First-principles data

## Cs2UO2Cl4 (C2/m), +1.5% biaxial strain in the (010) plane
GGA-PBEsol results
volume: 29 Å³/atom
observed: unstrained Cs2UO2Cl4 (C2/m): volume = 28.58 Å³/atom (100 K, diffraction)

## Mg3CuZn2CdSi2 (Amm2)
GGA-PBEsol results
volume: 17 Å³/atom